Calculated properties

indium(II) telluride (InTe) (Pm3̄m, #221), pressure: 3 GPa by DFT-r2SCAN -> atomic volume 27 Å3/atom [experimental value: InTe (Fm-3m) at ambient pressure: volume 29.22 Å³/atom (diffraction)]